DFT results

Mg2CaEuSr2 (space group I4/mmm) by MACE-MPA-0 (machine-learned potential) (remark: not the ground state) => volume 39.2 Å³ per atom
CdSiF6 (space group R-3) by LDA => volume 11.4 Å³ per atom
Al3PtWTi (space group Amm2) by GGA-PBEsol => volume 14.9 Å³ per atom
manganese(III) fluoride (space group Pm-3m) by GGA-PBEsol => volume 13.9 Å³ per atom; vs measured: MnF3 (C2/c): volume 12.55 Å³/atom (diffraction)